We ran DFT-r2SCAN on Ba₂LaAgF₈ (space group I4/mmm) and found that its density is 5.186 g/cm³, its mean distance to the nearest neighbour is 2.496 Å, its lattice constant a is 6.014 Å, its lattice constant c is 11.92 Å and its mean distance from the Ba site to its 8 nearest neighbours is 2.649 Å.
When Na₃Ti₂CoO₆ (space group C2/m) is calculated with DFT-PBEsol, the net moment is 0.17 μB per atom.
We ran DFT-HSE06 on NiAu₂Si (space group I4̄m2) and found that its theoretical band gap is 0.00 eV.
We ran evGW@r2SCAN on In₂GaP₃ (space group I4̄m2) (at 8 GPa) and found that its theoretical band gap is 2.23 eV.
When NiSn (space group P6₃/mmc) (-0.75% uniaxial strain along [0001]) is calculated with DFT-PBEsol, the density of states within about 0.2 eV of the Fermi level is 0.509 states/eV per atom, the mean Fermi velocity is 7.183 10⁵ m/s, the energy relative to the unstrained cell is 0.422 meV/atom and the uniaxial stress, positive in tension is -1.100 GPa.
We ran DFT-r2SCAN on Ta2W3Ge (space group R-3m) and found that its resistivity at 300 K is 20.5 μΩ cm.
When LaBiO₄ (space group I4₁/a) is calculated with SevenNet-l3i5 (machine-learned potential), the energy of formation is -1.98 eV per atom.
When cubic niobium monocarbide is calculated with DFT-HSE06, the volume is 11.0 Å³ per atom. When it is measured, the volume is 11.16 Å³/atom (diffraction).
When Al₃BN₂As₂ (space group Cm) is calculated with DFT-r2SCAN, the energy of formation is -0.65 eV per atom.
We ran DFT-HSE06 on BeCdPb2Bi4 (space group I-4) and found that its energy of formation is 0.17 eV per atom.
We ran SG4 on CsHg₄P₂As (space group P4/mmm) and found that its shear modulus (Hill average) is 8.19 GPa, its Young's modulus (Hill average) is 22.21 GPa, its elastic constant C11 is 42.62 GPa, its elastic constant C12 is 27.55 GPa, its elastic constant C13 is 19.08 GPa and its elastic constant C33 is 27.00 GPa.
When BeCu₂SnTe₄ (space group I4̄2m) is calculated with r2SCAN+SOC, the volume is 27.1 Å³ per atom.
We ran DFT-PBEsol on Ag3IrAu2 (space group P4/mmm) and found that its theoretical band gap is 0.00 eV.
When Sn₃TeS₂Se₃ (space group P3m1) (on the lattice of Pt3TeS2Se3) is calculated with rVV10, the density of states within about 0.2 eV of the Fermi level is 0.332 states/eV per atom.
When LaBrClI (space group Pm) (+2.25% shear strain between [100] and [010]) is calculated with DFT-r2SCAN (remark: without LO-TO splitting), the top optical phonon is 212 cm⁻¹.
When Ba₂TiCuN (space group P4/mmm) is calculated with PBEsol+DMFT, the theoretical band gap is 0.00 eV.